How well do first-principles methods describe YNi2Si2 (I4/mmm)?

### Lattice constant c
| source | value | notes |
|---|---|---|
| GGA-PBEsol | 9.449 Å | calculated |
| r²SCAN | 9.488 Å | calculated |
| GGA-PBE | 9.552 Å | calculated |
| measured | 9.55 Å | diffraction |
| measured | 9.544 Å | powder X-ray diffraction |
| measured | 9.568 Å | powder, X-ray diffraction |

### Volume
| source | value | notes |
|---|---|---|
| LDA | 14.17 Å³/atom | calculated |
| PET-OMat-S (machine-learned potential) | 14.93 Å³/atom | calculated |
| r²SCAN+SOC | 14.79 Å³/atom | calculated |
| HISS | 14.6 Å³/atom | calculated |
| GGA-PBEsol | 14.56 Å³/atom | calculated |
| r²SCAN | 14.79 Å³/atom | calculated |
| LDA+U | 14.23 Å³/atom | calculated |
| r²SCAN+rVV10 | 14.68 Å³/atom | calculated |
| MACE-MPA-0 (machine-learned potential) | 15.22 Å³/atom | calculated |
| PET-OMAD-S (machine-learned potential) | 14.57 Å³/atom | calculated |
| PET-MAD-S 1.6 (machine-learned potential) | 14.78 Å³/atom | calculated |
| rev-vdW-DF2 | 14.83 Å³/atom | calculated |
| GGA-PBE | 15.05 Å³/atom | calculated |
| HSE | 14.75 Å³/atom | calculated |
| measured | 14.97 Å³/atom | diffraction |

### Lattice constant a
| source | value | notes |
|---|---|---|
| GGA-PBEsol | 3.925 Å | calculated |
| GGA-PBE | 3.97 Å | calculated |
| r²SCAN | 3.948 Å | calculated |
| measured | 3.959 Å | diffraction |
| measured | 3.963 Å | powder X-ray diffraction |